Calculated properties

| Crystal | Symmetry | Case | observed | Functional | Remark | Result |
|---|---|---|---|---|---|---|
| Zr2SSe3 | P3m1 | As substituting for Se (site 2 of 3), 1 in 12 | - | rev-vdW-DF2 | - | unit-cell edge length a 3.737 Å; lattice constant c 11.99 Å; ⟨d⟩ from the doped site to its 3 NNs 2.679 Å; relative change in mean atomic volume -1.349 % |
| bcc indium | - | (111) surface plane, 20.4-Å-thick slab | In (I4/mmm): mean surface energy = 0.63 J/m² (generally measured just below the melting point) | LDA | doubtful: it includes the strain energy of another functional's geometry | surface energy σ 0.42 J/m2 |
| TiKPBr2 | P-6m2 | point defect Sn_P, sublattice concentration 1/7 | - | r²SCAN | - | unit-cell edge length a 4.271 Å; lattice constant c 9.243 Å; ⟨d⟩ from the doped site to its 3 NNs 2.840 Å; relative change in mean atomic volume 2.536 % |
| Ga5P2As3 | Imm2 | - | GaAs0.6P0.4 (alloy, F-43m): band gap = 1.91 eV (300 K) | rSCAN | - | calculated direct gap Eg,dir 1.410 eV |